Task: estimate the HSE06 result for MgAs2O6 (space group P-31m).
Answer: mean atomic volume 9.9 Å³ per atom

Task: estimate the r2SCAN+rVV10 result for LiCaN (space group Pnma).
Answer: mean atomic volume 14.0 Å³ per atom

Q: What does r2SCAN give for Fe3GaGe2 (space group P6/mmm)?
A: The mean atomic volume is 14.5 Å³ per atom.

Task: estimate the r2SCAN+rVV10 result for Ga₂SnSiS₆ (space group Fdd2).
Answer: mean atomic volume 23.2 Å³ per atom

Task: estimate the r2SCAN+U result for La₅Mo₄O₁₆ (space group P1).
Answer: mean atomic volume 13.3 Å³ per atom

Q: What does r2SCAN give for YSc₂O₄ (space group Cmcm)?
A: The mean atomic volume is 11.8 Å³ per atom.

Task: estimate the r2SCAN result for hexagonal MnSb.
Answer: mean atomic volume 21.7 Å³ per atom
When it is measured, the volume is 21.42 Å³/atom (diffraction).

Task: estimate the HSE06 result for kesterite Ag₂ZnSnTe₄.
Answer: mean atomic volume 32.4 Å³ per atom

Task: estimate the r2SCAN+rVV10 result for La₃SbN₂ (space group P2₁/m).
Answer: mean atomic volume 24.0 Å³ per atom

Q: What does r2SCAN+U give for Cr₆O₁₁ (space group P1̄)?
A: The mean atomic volume is 9.6 Å³ per atom.

Task: estimate the r2SCAN result for Mn₅Ni₈Sn₃ (space group R3̄m).
Answer: mean atomic volume 13.4 Å³ per atom

Task: estimate the r2SCAN result for Cr23C6-type Fe₂₃B₆ (space group Fm3̄m).
Answer: mean atomic volume 10.5 Å³ per atom
Experimentally, it has a volume of 10.74 Å³/atom (diffraction).

Task: estimate the r2SCAN result for lithium niobite (LiNbO₂).
Answer: mean atomic volume 9.5 Å³ per atom
In experiments on it, the volume is 9.66 Å³/atom (diffraction).

Task: estimate the r2SCAN result for Ba₃Rh (space group Immm).
Answer: mean atomic volume 48.4 Å³ per atom

Q: What does r2SCAN give for Ti₃AlO (space group Cmcm)?
A: The mean atomic volume is 13.7 Å³ per atom.

Task: estimate the r2SCAN result for Hf₃Ni₄As₄ (space group Immm).
Answer: mean atomic volume 14.9 Å³ per atom

Q: What does r2SCAN+U give for TiV₂O₇ (space group Pa3̄)?
A: The mean atomic volume is 15.8 Å³ per atom.

Q: What does r2SCAN give for Sr6Y2Ga4O15 (space group P2/c)?
A: The mean atomic volume is 14.9 Å³ per atom.

Q: What does r2SCAN+rVV10 give for Ag2FeSnSe4 (space group Pmn21)?
A: The mean atomic volume is 25.9 Å³ per atom.

Task: estimate the r2SCAN+rVV10 result for BiO₂ (space group C2/c).
Answer: mean atomic volume 14.0 Å³ per atom
As measured, BiO2 (C2/c) has a volume of 13.98 Å³/atom (diffraction).

Task: estimate the r2SCAN result for barium tetragermanate-type BaSi₄O₉ (space group P321).
Answer: mean atomic volume 11.7 Å³ per atom

Q: What does r2SCAN give for V₅SiC₂ (space group Cmcm)?
A: The mean atomic volume is 11.2 Å³ per atom.

Task: estimate the r2SCAN result for Mn5Ga3 (space group P4/mmm).
Answer: mean atomic volume 14.1 Å³ per atom

Q: What does r2SCAN give for Fe₆CoGe (space group R3̄m)?
A: The mean atomic volume is 11.8 Å³ per atom.

Task: estimate the r2SCAN+U+rVV10 result for Tutton salt Rb₂Zn(SO₄)₂·6H₂O.
Answer: mean atomic volume 10.6 Å³ per atom
Experiment gives it a volume of 11.05 Å³/atom (293 K, diffraction).

Task: estimate the r2SCAN result for GdPdZn (space group Pnma).
Answer: mean atomic volume 19.8 Å³ per atom

Q: What does r2SCAN give for Ca₄YO(BO₃)₃ (space group Cm)?
A: The mean atomic volume is 12.4 Å³ per atom.

Task: estimate the r2SCAN result for Mg3HfCu8 (space group P3m1).
Answer: mean atomic volume 14.0 Å³ per atom

Q: What does r2SCAN give for GaAl₇N₈ (space group Cm)?
A: The mean atomic volume is 10.5 Å³ per atom.

Task: estimate the r2SCAN+rVV10 result for La₃PbBiBr₂ (space group P3m1) (spin-unpolarized).
Answer: mean atomic volume 38.6 Å³ per atom

Task: estimate the r2SCAN result for CaAl4 (space group I4/mmm).
Answer: mean atomic volume 21.0 Å³ per atom

Q: What does r2SCAN+rVV10 give for MnSn₄ (space group I4/mmm)?
A: The mean atomic volume is 25.1 Å³ per atom.